Computed values

| crystal | symmetry | system | method | remark | result | expt. |
|---|---|---|---|---|---|---|
| Al4Te2SeS | Pm | P(S) center, 1/4 substitution | PBE | doubtful: the moment doesn't fit the electron count, so bands are partly filled on this k-mesh | theoretical max. energy gap near EF 1.183 eV; theoretical occupied-unoccupied gap 0.000 eV | - |
| InGa2N3 | P3m1 | - | PBE0 | - | theoretical max. energy gap near EF 2.140 eV; theoretical occupied-unoccupied gap 2.140 eV | - |
| InGaAl2O6 | Cm | neutral O vacancy (next to 1 Ga), 30-atom cell | HSE06 | - | theoretical max. energy gap near EF 3.573 eV; theoretical occupied-unoccupied gap 3.573 eV | - |
| ordered Sc0.5Al0.5N | R-3m | O(N) center, 1/14 substitution | LDA | - | theoretical max. energy gap near EF 0.861 eV; theoretical occupied-unoccupied gap 0.000 eV | - |
| wurtzite AlN | P63mc | O(i)^{0} center, supercell of 36 atoms | HSE06@PBE | - | theoretical max. energy gap near EF 5.256 eV; theoretical occupied-unoccupied gap 5.256 eV | undoped AlN (2H, P63mc): band gap = 6.2 eV (300 K) |
| ordered Sc0.6In0.4N | C2/m | In(Sc)^{0} center (site 2 of 2), supercell of 30 atoms | LDA | - | theoretical max. energy gap near EF 1.421 eV; theoretical occupied-unoccupied gap 1.421 eV | - |
| ordered In0.5Al0.5N | Cm | - | PBE | - | theoretical max. energy gap near EF 1.091 eV; theoretical occupied-unoccupied gap 1.091 eV | In0.5Al0.5N (alloy, wurtzite, P63mc): optical gap = 2.56 eV (film, sputtered on sapphire, degenerate n-type 10^20-10^21 cm-3, Burstein-Moss shifted) |
| ZrSi5N8 | I-4 | vanadium incorporated on the Si sublattice (site 1 of 2), 1/10 substitution | WC | - | theoretical max. energy gap near EF 1.096 eV; theoretical occupied-unoccupied gap 0.106 eV | - |
| Hg2ZnTe3 | C2 | Cd(Hg) center, 1/8 substitution | PBE0@PBE | - | theoretical max. energy gap near EF 1.713 eV; theoretical occupied-unoccupied gap 1.713 eV | - |
| In2AlGaP2As2 | Fmm2 | Sn(Al) center, 1/4 substitution | r2SCAN+rVV10 | - | theoretical max. energy gap near EF 0.770 eV; theoretical occupied-unoccupied gap 0.000 eV | - |
| PbCdSSe | R3m | - | PBE | - | theoretical max. energy gap near EF 0.541 eV; theoretical occupied-unoccupied gap 0.541 eV | - |
| rutile TiO2 | P42/mnm | (001) biaxial strain, ε∥ = +1.2% | GFN1-xTB (tight binding) | - | theoretical max. energy gap near EF 1.594 eV; theoretical occupied-unoccupied gap 1.594 eV | unstrained TiO2 (rutile, P42/mnm): band gap = 3.0 eV (bulk) |
| pyrochlore Cd2Ta2O7 | - | - | HSE06@PBE | - | theoretical max. energy gap near EF 3.541 eV; theoretical occupied-unoccupied gap 3.541 eV | band gap = 3.35 eV |
| cubic AlP | - | Zn(Al) center, 1/16 substitution | PBE | - | theoretical max. energy gap near EF 1.585 eV; theoretical occupied-unoccupied gap 0.000 eV | undoped AlP (F-43m): band gap = 2.45 eV (300 K, indirect absorption edge) |
| W2Mo2S3Se5 | P3m1 | Cr(Mo) center (site 1 of 2), 1/6 substitution | GFN1-xTB (tight binding) | - | theoretical max. energy gap near EF 0.394 eV; theoretical occupied-unoccupied gap 0.394 eV | - |
| HfVO4 | Pmn21 | Hf(V)^{0} center, supercell of 24 atoms | HSE06 | doubtful | theoretical max. energy gap near EF 2.711 eV | - |